First-principles data

Crystal  Symmetry  Case  Functional  Remark  Result  measured
CdHg4SSe2Te2  Cm, no. 8  -  r2SCAN+D3(BJ)-ATM+SOC  doubtful: it includes the strain energy of another functional's geometry  formation energy from the elements -0.30 eV/atom  -
BaNb2O6Sr  Fm-3m, no. 225  under 5 GPa  r2SCAN  -  lowest zone-center optical phonon frequency (negative if imaginary) 77.85 cm^-1  -
Ag3HfS4  P-43m, no. 215  -  HSE06  -  lowest zone-center optical phonon frequency (negative if imaginary) 35.74 cm^-1  -
2H-tungsten disulfide  P6_3/mmc, no. 194  -  HSE06+D3(BJ)  -  theoretical smallest direct gap 2.264 eV  smallest direct gap = 1.97 eV (spectroscopic ellipsometry)
Ca2AuN  R-3m  -  PBEsol  doubtful  directionally averaged hole effective mass (harmonic mean) 2.065 m₀  -
Cl4PbSr  P4/mmm, no. 123  -  LDA  -  theoretical smallest direct gap 3.632 eV  -
HfSSe  P2_1/m, no. 11  -  rVV10  -  lowest zone-center optical phonon frequency (negative if imaginary) 53.33 cm^-1  -
MoSSe  Cm, no. 8  ε_biax = +1.5% in the (100) plane  GFN1-xTB (tight binding)  doubtful: it relaxed to a cell whose proportions differ from the given one's by over 8%  theoretical smallest direct gap 1.158 eV  -
BaInPdCd  R3m  -  r2SCAN  -  theoretical energy gap 0.00 eV  -
CsNbBr6 (cesium hexabromoniobate(V))  R-3m, no. 166  -  r2SCAN  -  cell volume per atom 38.8 Å³/atom  -
MoNW  P4/nmm, no. 129  -  PET-MAD-S 1.6 (machine-learned potential)  -  cell volume per atom 12.0 Å³/atom  -
CsRbBr2  R-3m  at 3 GPa  AM05  -  theoretical smallest direct gap 4.736 eV  -
HgMg3O4  P4/nmm, no. 129  -  PBEsol  -  elastic stiffness coefficient c33 176.7 GPa; elastic stiffness coefficient c44 62.24 GPa; ν (Hill average) 0.315; polycrystalline P-wave velocity 5.934 km/s; polycrystalline transverse sound velocity 3.083 km/s; Debye temperature (elastic) 461.2 K  -
Rb2SnMg2Te4  C2/m  -  PBEsol  -  static dielectric constant ε0 22.8  -
CoHf4Ru  I422, no. 97  -  RPA@r2SCAN  -  formation energy from the elements -0.29 eV/atom  -
AgAuPdSr  I-4m2, no. 119  -  PET-MAD-S 1.6 (machine-learned potential)  -  lowest zone-center optical phonon frequency (negative if imaginary) 60.11 cm^-1  -